{"formula": "CaAl9ZrO15(BO3)", "sg": "P63/m", "xc": "r2SCAN", "remark": "without LO-TO splitting", "maximum zone-center phonon frequency (no LO-TO splitting) [cm⁻¹]": 1334}
{"formula": "W3Ti", "sg": "P4/mmm", "xc": "r2SCAN", "remark": "without LO-TO splitting", "maximum zone-center phonon frequency (no LO-TO splitting) [cm⁻¹]": 305}
{"formula": "MgS2", "sg": "Pa-3", "xc": "r2SCAN", "remark": "without LO-TO splitting", "maximum zone-center phonon frequency (no LO-TO splitting) [cm⁻¹]": 499}
{"formula": "MoBa3O6", "sg": "C2/m", "xc": "r2SCAN", "remark": "has imaginary modes; without LO-TO splitting", "maximum zone-center phonon frequency (no LO-TO splitting) [cm⁻¹]": 760}
{"formula": "MgZrB2O6", "sg": "R-3", "xc": "r2SCAN", "remark": "without LO-TO splitting", "maximum zone-center phonon frequency (no LO-TO splitting) [cm⁻¹]": 1236}
{"formula": "HfY2O5", "sg": "Pnma", "xc": "r2SCAN", "remark": "without LO-TO splitting", "maximum zone-center phonon frequency (no LO-TO splitting) [cm⁻¹]": 752}
{"formula": "AgAuF4", "sg": "I4/mcm", "xc": "r2SCAN", "remark": "without LO-TO splitting", "maximum zone-center phonon frequency (no LO-TO splitting) [cm⁻¹]": 553}
{"formula": "β-molybdenum disilicide", "sg": "P6222", "xc": "r2SCAN", "remark": "without LO-TO splitting", "maximum zone-center phonon frequency (no LO-TO splitting) [cm⁻¹]": 419, "expt.": "MoSi2 (I4/mmm): highest zone-centre phonon = 440 cm⁻¹ (Raman scattering)"}